{"formula": "Mn3FeAl4", "sg": "P4/mmm, tetragonal", "xc": "PBEsol+SOC", "electronic DOS in a window of about ±0.2 eV centered on the Fermi energy [states/eV per atom]": 0.747, "maximum local spin moment [Bohr magnetons]": 2.016, "largest magnitude of the atomic orbital moment μL [Bohr magnetons]": 0.049}
{"formula": "PbSn2HgSe4", "sg": "Cmmm, orthorhombic", "xc": "PBEsol", "cell volume per atom [Å³ per atom]": 26}
{"formula": "ordered Ta8CuAuAl0.5Ga1.5", "sg": "I422, tetragonal", "case": "at 4.5 GPa", "xc": "PBEsol", "electronic DOS in a window of about ±0.4 eV centered on the Fermi energy [states/eV per atom]": 0.662}
{"formula": "AuSn4InSb4", "sg": "P2, monoclinic", "case": "at 6 GPa", "xc": "r2SCAN", "electronic DOS in a window of about ±0.2 eV centered on the Fermi energy [states/eV per atom]": 0.452}
{"formula": "CoPd5", "sg": "Cmmm, orthorhombic", "case": "spins up-up-down", "xc": "LDA", "remark": "doubtful", "ΔE with respect to the parallel-spin start [meV per Co atom]": 117.4}
{"formula": "NiCu4Al2", "sg": "R-3m, rhombohedral", "case": "+0.8% uniaxial strain along [11-20]", "xc": "EAM (force field)", "cell volume per atom [Å³ per atom]": 13}
{"formula": "Cd6SSe2Te3", "sg": "C2/m, monoclinic", "xc": "PET-MAD-S 1.6 (machine-learned potential)", "heat of formation [eV atom⁻¹]": -0.5}
{"formula": "InGe", "sg": "F-43m, cubic", "xc": "PBEsol", "calculated VBM–CBM gap [eV]": 0.0}
{"formula": "PbAu2SiSe4", "sg": "I222, orthorhombic", "xc": "PBEsol", "remark": "doubtful: it relaxed to a cell whose proportions differ from the given one's by over 8%", "heat of formation [eV atom⁻¹]": -0.2}
{"formula": "scandium orthoaluminate perovskite", "xc": "HSE06+BSE", "binding energy of the first direct exciton [eV]": 0.862, "energy of the first bright exciton [eV]": 5.968, "optical absorption threshold at 10 per micron [eV]": 5.862, "power reflection coefficient at 589 nm [%]": 11.17, "refractive index at a wavelength of 589 nm": 2.004}
{"formula": "CuAl3P2Te2", "sg": "P-4m2", "xc": "PBEsol", "heat of formation [eV atom⁻¹]": -0.4}
{"formula": "In2CS", "sg": "I-42d", "case": "+3% uniaxial strain along [110]", "xc": "PBEsol", "harmonic average of the effective mass of holes over crystal directions [m₀]": 0.155, "median energy of optical excitations [eV]": 4.279, "strain energy per atom [meV/atom]": 5.295, "uniaxial stress (+ tensile, − compressive) [GPa]": 2.783}
{"formula": "YAB (YAl3B4O12)", "sg": "R32", "case": "at 12 GPa", "lab value": "YAl3B4O12 (R32) at ambient pressure: optical gap 7.29 eV (vacuum-ultraviolet transmission cutoff)", "xc": "HSE12s", "calculated minimum direct band gap [eV]": 7.981}
{"formula": "Ti3FeRh2", "sg": "P4/mmm, tetragonal", "xc": "r2SCAN", "power reflection coefficient at 589 nm [%]": 52.86, "imaginary refractive index (589 nm)": 3.023, "refractive index at a wavelength of 193 nm": 0.812}
{"formula": "Pt5SnSb", "sg": "P4/mmm, tetragonal", "case": "at 12 GPa", "xc": "r2SCAN", "cell volume per atom [Å³ per atom]": 17}
{"formula": "D022 NbAl3", "sg": "I4/mmm", "xc": "HSE06", "remark": "doubtful: it includes the strain energy of another functional's geometry", "heat of formation [eV atom⁻¹]": -0.5}
{"formula": "CaFe2Si2", "sg": "I4/mmm", "xc": "HSE06", "total magnetic moment per atom [Bohr magnetons per atom]": 0.5}
{"formula": "MgAg2F8", "sg": "I422, tetragonal", "xc": "HSE06", "crystal density [g/cm³]": 4.496, "average nearest-neighbor distance ⟨dNN⟩ [Å]": 1.941, "cell parameter a [Å]": 5.401, "lattice constant c [Å]": 9.926, "mean Ag-site bond distance (CN = 4) [Å]": 1.917}
{"formula": "TaFe", "sg": "Pm-3m", "case": "spins parallel", "xc": "r2SCAN", "cell volume per atom [Å³ per atom]": 14}
{"formula": "CsBe2I5", "sg": "C2", "xc": "PBEsol", "remark": "without LO-TO splitting", "highest phonon wavenumber at q = 0 (without LO–TO splitting) [1/cm]": 494}
{"formula": "ordered Al2BiSe0.5S0.5", "sg": "I-4m2, tetragonal", "xc": "r2SCAN+D3(BJ)", "heat of formation [eV atom⁻¹]": -0.2}
{"formula": "HfRh4Ag2Si", "sg": "P4/mmm, tetragonal", "xc": "r2SCAN", "compression modulus [GPa]": 203}
{"formula": "AgGaTe2", "sg": "I-42d", "case": "-1% uniaxial strain along [110]", "xc": "r2SCAN", "harmonic average of the effective mass of holes over crystal directions [m₀]": 0.167, "strain energy per atom [meV/atom]": 0.510, "uniaxial stress (+ tensile, − compressive) [GPa]": -0.506}
{"formula": "PdNi2", "sg": "P-3m1, trigonal", "case": "+0.75% biaxial strain in the (0001) plane", "xc": "PBEsol", "cell volume per atom [Å³ per atom]": 12}